Calculated properties

Within PBE, a 2D form of Sn₂SSe (remark: doubtful) is found to have an E_vac − E_CBM of 3.36 eV.
Within HSE06@PBE, orthorhombic GeSiO₄(100) surface in #65 (t_film = 6.1 Å) is found to have an E_vac − E_CBM of 4.66 eV.
A 2D form of Hf₃ZrSe₆S₂ was studied in PBE, where its E_vac − E_CBM equals 5.11 eV.
fluorite CdF₂(110) surface in #225 (t_film = 21.0 Å) was studied in PBEsol, where its E_vac − E_CBM equals 4.60 eV. Experiment gives CdF2 (fluorite, Fm-3m) an electron affinity of 4 eV (single crystal, photoemission yield).
A 2D form of 2H-MoTe₂ (2-layer) was studied in LDA, where its E_vac − E_CBM equals 4.13 eV. In the lab, MoTe2 (P63/mmc) shows an electron affinity of 4.14 eV (film, 5.6 nm, UPS valence edge combined with the Tauc gap).
A sheet of Hf2TiSnS8 in Cm (1 layer) was studied in r2SCAN, where its E_vac − E_CBM equals 5.70 eV.
Within PW91, ferroelectric LiTaO₃(11-20) surface in #161 (t_film = 10.3 Å) is found to have an E_vac − E_CBM of 3.40 eV.
The (100) surface of GaAl4P5 in I-4m2 (7.8 Å film) was studied in BLYP+D3, where its E_vac − E_CBM equals 3.76 eV.